Calculated properties

Within r²SCAN, Fe2ReO6 [P42/mnm] is found to have a maximum magnetic moment on an individual atom of 3.75 μB, a magnetization of 0.00 T and an energy gain of the FM state over the most stable alternative spin configuration of -100 meV per magnetic atom. Within r²SCAN, rhombohedral CaCdClF$_3$ [R3m, #160] is found to have a volume per atom of 16.3 Å³ per atom. Within r2SCAN+rVV10, TlSnF3 [Cm] is found to have a magnetization M of 0.00 μB per atom. Within r²SCAN, monoclinic Hf$_2$V$_2$C$_3$ [C2/m, #12] is found to have a formation energy of -0.84 eV per atom. LaMgIn [P-62m] was studied in r²SCAN, where its formation energy equals -0.54 eV per atom. Within r²SCAN, Sc2CuGa3 [I-42d] is found to have a formation energy of -0.52 eV per atom. cubic Ba$_2$AlUO$_6$ [Fm-3m, #225] was studied in r2SCAN+U, where its magnetization M equals 0.00 μB per atom. tetragonal BeB$_2$S$_4$ [I-4, #82] was studied in HSE, where its calculated band gap E$_g$ equals 3.30 eV. tetragonal Ti$_5$MoCu$_2$ [I4/mmm, #139] was studied in GGA-PBE, where its magnetization M equals 0.00 μB per atom. tetragonal U$_2$RuC$_2$ [I4/mmm, #139] was studied in r²SCAN, where its ρ$_{calc}$ equals 13.40 g/cm3, its atomisation energy per atom equals 6.82 eV per atom and its density of states at the Fermi energy equals 0.43 per eV per atom. Within r2SCAN+U, cubic MnMo$_2$O$_4$ [Fd-3m, #227] is found to have a magnetization M of 0.00 μB per atom. SiCl2F2 [Fdd2] was studied in r2SCAN+rVV10, where its volume per atom equals 22.2 Å³ per atom. hexagonal LuIr$_2$B [P6$_2$22, #180] was studied in GGA-PBE, where its volume per atom equals 15.5 Å³ per atom. tetragonal LaNi$_2$Ge$_2$ [P4/nmm, #129] was studied in r²SCAN, where its calculated band gap E$_g$ equals 0.00 eV. Measurements on LaNi2Ge2 (I4/mmm) find a band gap of 0 eV (a metal, no gap). SrMn3O6 [R3] was studied in r²SCAN, where its volume per atom equals 11.1 Å³ per atom. Within r2SCAN+U, Co2TeO6 [P2] is found to have a magnetization M of 0.00 μB per atom.